Computed values

Measurements on BP (F-43m) find a band gap of 2.1 eV (indirect).
Q: What does r²SCAN give for c-boron monophosphide?
A: The theoretical band gap is 1.40 eV.

When LaScO3 (Pnma) is measured, the static permittivity is 30 (298 K).
Task: estimate the GGA-PBEsol result for hexagonal lanthanum scandium oxide (LaScO$_{3}$) (space group P$\bar{6}$m2).
Answer: static permittivity 16.6

In experiments on GeO2 (rutile, P42/mnm), the band gap is 4.6 eV (single crystal, spectroscopic ellipsometry).
Q: What does HSE06@PBE give for β-cristobalite-type GeO2 (space group I-42d)?
A: The theoretical band gap is 5.64 eV.

Q: What does GGA-PBEsol give for trigonal HfSiC$_{2}$ (space group P3m1)?
A: The energy of formation is -0.06 eV per atom.